DFT results

* BaNi2Hf2O8 [R-3, No. 148]: PBE+U lattice parameter a 5.134 angstrom, lattice parameter c 25.96 angstrom
* monoclinic TiO [C2/m], -2% biaxial strain in the (001) plane: DFT (PBE) lattice parameter a 9.145 angstrom, cell length b 4.085 angstrom, lattice parameter c 5.933 angstrom, density ρ 5.009 g/cm³, average nearest-neighbor distance 2.029 angstrom, minimum distance from O to its nearest neighbors 2.000 angstrom; vs experimental value: TiO (monoclinic vacancy-ordered TiO, C2/m): a = 5.862, b = 4.143, c = 9.342 Å (A12/m1 setting, X-ray powder diffraction, on the paper's own axes); unstrained TiO (α, monoclinic, C2/m): density = 4.93 g/cm³ (theoretical density)
* ordered AlP0.2As0.4Sb0.4 [Cm, No. 8], [001] axis strained uniaxially by -2.4%: DFT (PBE) lattice parameter a 13.73 angstrom, cell length b 4.181 angstrom, lattice parameter c 9.944 angstrom, density ρ 3.713 g/cm³, average nearest-neighbor distance 2.477 angstrom, minimum distance from Sb to its nearest neighbors 2.637 angstrom
* Li2MnF6 [P42/mnm], -0.8% biaxial strain in the (001) plane: DFT (PBEsol) lattice parameter a 4.533 angstrom, lattice parameter c 8.819 angstrom, density ρ 3.350 g/cm³, average nearest-neighbor distance 1.851 angstrom, minimum distance from F to its nearest neighbors 1.814 angstrom, longest F bond length in the first coordination shell 2.040 angstrom
* Hf2SiN4 [Fd-3m, No. 227]: DFT (r2SCAN) lattice parameter a 8.625 angstrom, density ρ 9.133 g/cm³, average nearest-neighbor distance 1.928 angstrom, minimum distance from Hf to its nearest neighbors 2.180 angstrom, longest Hf bond length in the first coordination shell 2.180 angstrom
* YAl4BN6 [P3m1, No. 156], under 6 GPa: DFT (PBE) lattice parameter a 3.112 angstrom, lattice parameter c 15.28 angstrom, density ρ 3.778 g/cm³, average nearest-neighbor distance 1.837 angstrom, minimum distance from B to its nearest neighbors 1.499 angstrom, longest B bond length in the first coordination shell 1.499 angstrom
* Mo2O3Se3 [Cmm2, No. 35], under 4 GPa: DFT (r2SCAN) lattice parameter a 7.304 angstrom, cell length b 9.119 angstrom, lattice parameter c 5.111 angstrom, density ρ 4.652 g/cm³, average nearest-neighbor distance 2.023 angstrom, mean distance between the Mo site and its first-shell neighbors 1.827 angstrom
* ZrTa2N3 [C2/m, No. 12], under 5 GPa: DFT (PBE) lattice parameter a 13.71 angstrom, cell length b 3.151 angstrom, lattice parameter c 6.283 angstrom, density ρ 12.44 g/cm³, average nearest-neighbor distance 2.193 angstrom, minimum distance from Zr to its nearest neighbors 2.246 angstrom
* 2H-tungsten diselenide, under biaxial strain of +0.5% in the (0001) plane: PBE+D3(BJ) lattice parameter a 3.297 angstrom, lattice parameter c 12.77 angstrom, density ρ 9.445 g/cm³, average nearest-neighbor distance 2.539 angstrom, minimum distance from W to its nearest neighbors 2.539 angstrom, longest W bond length in the first coordination shell 2.539 angstrom; vs experimental value: unstrained WSe2 (2H, P63/mmc): a = 3.286 Å; unstrained WSe2 (hexagonal, P63/mmc): density = 9.2 g/cm³ (298 K)
* L12 MnNi3 [Pm-3m, No. 221], [111] axis strained uniaxially by +1%: DFT (PBE) lattice parameter a 3.573 angstrom, density ρ 8.409 g/cm³, average nearest-neighbor distance 2.517 angstrom, minimum distance from Mn to its nearest neighbors 2.517 angstrom, longest Mn bond length in the first coordination shell 2.537 angstrom, average transverse strain -0.188 %; vs experimental value: unstrained MnNi3 (Pm-3m): a = 3.593 Å (diffraction)
* Nb2TiVO8 [Cm, No. 8], under biaxial strain of -2.4% in the (001) plane: DFT (PBEsol) lattice parameter a 11.94 angstrom, cell length b 3.807 angstrom, lattice parameter c 6.678 angstrom, density ρ 4.702 g/cm³, average nearest-neighbor distance 1.875 angstrom, minimum distance from V to its nearest neighbors 1.848 angstrom
* MgMnB [P6_222, No. 180]: DFT (PBE) lattice parameter a 5.204 angstrom, lattice parameter c 9.212 angstrom
* In4SiO8 [C2/m, No. 12], under 1.5 GPa: DFT (r2SCAN) lattice parameter a 13.01 angstrom, cell length b 3.170 angstrom, lattice parameter c 10.05 angstrom, density ρ 6.183 g/cm³, average nearest-neighbor distance 1.961 angstrom, minimum distance from Si to its nearest neighbors 1.692 angstrom
* In7N2P3As2 [Cm]: DFT (PBEsol) lattice parameter a 13.27 angstrom, cell length b 4.016 angstrom, lattice parameter c 11.94 angstrom, density ρ 5.629 g/cm³, average nearest-neighbor distance 2.386 angstrom, interaxial angle β in the conventional cell 94.94 deg
* Hf3SnO8 [Amm2], +3.6% biaxial strain in the (001) plane: DFT (LDA) lattice parameter a 3.642 angstrom, cell length b 7.358 angstrom, lattice parameter c 10.15 angstrom, density ρ 9.552 g/cm³, average nearest-neighbor distance 2.067 angstrom, minimum distance from Sn to its nearest neighbors 2.062 angstrom
* ordered In0.5Ga0.5Se0.25Te0.75 [Fmm2, No. 42], under 3 GPa: DFT (PBE) lattice parameter a 6.583 angstrom, cell length b 11.44 angstrom, lattice parameter c 11.56 angstrom, density ρ 6.338 g/cm³, average nearest-neighbor distance 2.743 angstrom, minimum distance from Ga to its nearest neighbors 2.457 angstrom